First-principles data

[HSE12s] Sc₂Al₃BN₆ [R3, no. 146], on the lattice of Ga2Al3BN6: computed direct band gap = 5.004 eV
[HSE06] cubic perovskite rubidium cadmium trichloride (remark: doubtful: it includes the strain energy of another functional's geometry): ΔHf = -1.56 eV/atom [experimental value: RbCdCl3 (Pnma): formation enthalpy -1.775 eV per atom (by solution calorimetry)]